With PBE, we obtain for orthorhombic TiZrPb2O6 [Pmm2] (+1% (001) biaxial strain, out-of-plane dimension fixed) a strain energy of 2.410 meV/atom and a mean in-plane stress σ∥ (positive = tensile) of 2.635 GPa.

With PBE, we obtain for rhombohedral Ni2AlCo [R3m] an electronic DOS in a window of about ±0.2 eV centered on the Fermi energy of 1.213 states/eV per atom, a mean carrier speed at the Fermi energy of 2.152 10⁵ m/s, a spin polarisation of the electronic states near the Fermi level of -49.86 %, a maximum spin magnetic moment on a single atom of 1.316 Bohr magnetons, an orientationally averaged unscreened plasma frequency of 4.739 eV and a Drude ħω_p (ab-plane component) of 4.850 eV.

With PBEsol, we obtain for rhombohedral Hg2PF [R3m] an electronic DOS in a window of about ±0.2 eV centered on the Fermi energy of 0.215 states/eV per atom and a mean carrier speed at the Fermi energy of 5.432 10⁵ m/s.

Calculations on trigonal ScLaO3 [P3m1] (external pressure of 12 GPa) with PBEsol yield a lowest zone-centre optic mode frequency (negative when imaginary) of 156.7 cm⁻¹, a mean clamped-ion dielectric constant of 5.228, a polarization-averaged long-wavelength refractive index of 2.286 and a birefringence Δn (ne − no) of -0.053. As measured, ScLaO3 (Pnma) has a refractive index of 2.11 (film, ellipsometry at 400 nm).